| formula | space group | case | theory | remark | calculated bandgap [eV] | measured |
|---|---|---|---|---|---|---|
| Sc3Ag2RhGe3 | Amm2 | - | HSE06 | - | 0.00 | - |
| ordered Hg0.5Zn0.5S | Cm | (010) surface, 7.9 Å film | HSE06 | - | 2.32 | - |
| Ir2CoZn | - | (100)-oriented film, about 9 Å thick, with Mn for the outermost Co | HSE06 | - | 0.00 | - |
| La3Fe2N3P2 | I4/mmm | (100) surface, 5.6 Å film | r2SCAN | - | 0.00 | - |
| RuSe2 | Pa-3 | (001) surface, 12.0 Å film | HSE06@PBE | - | 1.37 | bulk RuSe2 (Pa-3): band gap 0.76 eV (single crystal, optical absorption) |
| Hf2Zr3Rh3 | Immm | - | HSE06 | - | 0.00 | - |
| K2CuCoH6 | - | (11-20)-oriented film, about 11 Å thick (on the ordered crystal's own axes), with Br for the outermost H | HISS | - | 2.16 | - |
| Ba2TbNbO6 | I4/m | (100) surface, 11.9 Å film | HSE06 | - | 3.81 | - |
| ScInO | R-3m | - | HSE06 | - | 0.00 | - |
| Ba2ZnNAs | P21/m | - | HSE06 | - | 1.39 | - |
| FeCoPtNi | I-4m2 | (100) surface, 3.7 Å film | MS-B86bl | - | 0.00 | - |
| CsVI3 | P63/mmc | (10-10) surface, 13.8 Å film | PBEsol+DMFT | not the ground state | 2.43 | - |
| HfCrAl4 | Pmma | (001) surface, 19.7 Å film | HSE06 | - | 0.00 | - |
| Hf2MnRh | P4/mmm | - | PBEsol+DMFT | - | 0.00 | - |
| Li2S | Pnma | (010) surface, 5.6 Å film | rSCAN | - | 3.52 | - |
| Au4Cu5Zn | C2/m | (010) surface, 7.7 Å film | GAM | - | 0.00 | - |
| Zr5Ga3 | - | (101)-oriented film, about 7 Å thick, with Si for the outermost Ga | N12 | - | 0.00 | - |
| LaCoPdSb2 | P4/nmm | (110) surface, 4.5 Å film | HSE12s | - | 0.00 | - |
| VSn2Se6 | R-3 | 2D slab, 1 layer | HSE12s | not the ground state; doubtful | 0.00 | - |
| Bi6Se4S2Te3 | Cm | - | HSE06+D3 | - | 1.55 | - |
| Nb3MoAl2C2 | P3m1 | (11-20) surface, 7.7 Å film | r2SCAN | - | 0.00 | - |
| ordered In0.6Al0.4P | C2 | (100) surface, 13.5 Å film | MS0 | - | 0.76 | In0.6Al0.4P (alloy, P63mc): band gap 2.23 eV (nanostructure, 300 K, photoluminescence) |
| ScNbO4 | C2/c | (010) surface, 10.5 Å film | PBEsol | doubtful: the cells may differ in a second way, such as a distortion that only some of them made, so their differences needn't come from the stated change | 3.37 | bulk ScNbO4 (monoclinic wolframite-type, P2/c): band gap 4.8 eV (powder, UV-vis diffuse reflectance) |
| LaYCu2O4 | P-3m1 | (11-20) surface, 7.3 Å film | PBEsol | - | 2.06 | - |